Q: What does GW (G0W0@PBE) give for InGaN2 (space group P3m1) (-0.75% biaxial strain in the (0001) plane)?
A: The calculated E_g (direct) is 1.103 eV.
When In0.5Ga0.5N (alloy, wurtzite, P63mc) is measured, the band gap is 1.75 eV (film, 295 K, optical absorption).

Q: What does PBEsol give for Ga3Al3NP5 (space group Cm) (+1% uniaxial strain along [010]) (remark: doubtful: the gap is so narrow that the bands may be crossed or inverted)?
A: The calculated E_g (direct) is 0.082 eV.